crystal, symmetry, case, theory, calculated band gap [eV], lab value
rhombohedral Nd2Li3Ag, "R-3m, #166", +1% uniaxial strain along [0001], DFT (PBEsol), 0.00, -
tetragonal Tl4PbTe3, "I4/mcm, #140", -, PBE0, 1.07, "band gap 0.19 eV (tetragonal, single crystal, ellipsometry / UV-vis diffuse reflectance)"
AuCd3, Pm-3m, +0.8% biaxial strain in the (001) plane, DFT-LDA, 0.00, -
orthorhombic Ti3NiSi4, "Pmc21, #26", -, DFT-LDA, 0.00, -